Simulation summary

Calculations on AcGaN in R-3m, no. 166 with r²SCAN yield a bulk modulus of 87 GPa.
With r²SCAN, we obtain for eta′-Cu6Sn5 an average volume per atom of 17.7 Å^3/atom. Measurements on it find a volume of 17.78 Å³/atom (diffraction).
With r²SCAN, we obtain for Mn24Fe5 in Fmm2, no. 42 a calculated electronic band gap of 0.00 eV.
With r²SCAN, we obtain for the (0001) surface of Zr10In3Sb3 in P-62m a specific surface energy of 1.45 J/m^2.
With r²SCAN+U, we obtain for inverse spinel magnesium ferrite in P4122, no. 91 a bulk modulus of 184 GPa. In the lab, MgFe2O4 (spinel, Fd-3m) shows a bulk modulus of 170.5 GPa (300 K, powder XRD equation of state).
Calculations on Pb5ZrTi4O15 in Cmm2 with r²SCAN+rVV10 yield a shear modulus μ of 56 GPa and a Young's modulus of elasticity of 144 GPa.
Calculations on Sr2F5 in R-3m, no. 166 with HSE06 yield a calculated electronic band gap of 3.51 eV.
With r²SCAN, we obtain for Y3SiO in Pnma, no. 62 (remark: the magnetic order is undecided) a largest atom-resolved magnetic moment of 0.13 μ_B, a volume magnetization μ0M of 0.11 T and an abs(P(EF)) of 24 %.